DFT results

Li2Pd [P6/mmm] by DFT (r2SCAN) -> volume 13.9 Å³/atom; vs lab value: volume = 14.02 Å³/atom (diffraction)
TlCuTiN2 [P-4m2] by DFT (r2SCAN) -> volume 16.5 Å³/atom
Zr5S9Se [P3m1] by MACE-MPA-0+D3(BJ) (machine-learned potential) -> volume 22.4 Å³/atom
Hf3Zr2Se10 [P-3m1] by MACE-MPA-0+D3(BJ) (machine-learned potential) -> volume 24.2 Å³/atom
rock-salt YS [Fm-3m], at 4.5 GPa by PET-OMAD-S (machine-learned potential) -> volume 19.5 Å³/atom; vs lab value: YS (Fm-3m) at ambient pressure: volume = 20.65 Å³/atom (diffraction)
monoclinic ordered PbHgSe<sub>1.5</sub>Te<sub>0.5</sub> [Pm, No. 6] by MACE-MPA-0 (machine-learned potential) -> volume 33.4 Å³/atom
orthorhombic IrMoO<sub>5</sub> [Amm2, No. 38] by MACE-MPA-0 (machine-learned potential) -> volume 13.6 Å³/atom
simple cubic antimony by PBE+D3(BJ) -> volume 28.8 Å³/atom; vs lab value: volume = 31.55 Å³/atom (diffraction)
rhombohedral ordered CdSe<sub>0.5</sub>Te<sub>0.5</sub> [R3m, No. 160] by r²SCAN+SOC -> volume 32.0 Å³/atom
tetragonal Al<sub>2</sub>N<sub>7</sub>Sc<sub>4</sub>Y [I4mm, No. 107] by DFT-PBE -> volume 11.4 Å³/atom
hexagonal MgS (magnesium sulfide) [P6<sub>3</sub>mc, No. 186] by MACE-MPA-0 (machine-learned potential) -> volume 23.2 Å³/atom; vs lab value: MgS (Fm-3m): volume = 17.61 Å³/atom (diffraction)
cubic Pt (platinum) [Fm-3m, No. 225] by GFN1-xTB (tight binding) -> volume 17.3 Å³/atom; vs lab value: volume = 15.09 Å³/atom (diffraction)
SnGe6Si [Cm], -3% biaxial strain in the (001) plane by GFN1-xTB (tight binding) -> volume 24.2 Å³/atom
orthorhombic O<sub>5</sub>TaV [Cmcm, No. 63] by DFT (r2SCAN) -> volume 15.9 Å³/atom; vs lab value: O5TaV (Pnma): volume = 16.19 Å³/atom (diffraction)
trigonal PtS<sub>5</sub>SeSn<sub>2</sub> [P3m1, No. 156], +1% uniaxial strain along [0001] by PBE+D3(BJ) -> volume 21.3 Å³/atom
trigonal CuMnPt [P3m1, No. 156] by PET-OMat-S (machine-learned potential) (remark: not the ground state) -> volume 14.1 Å³/atom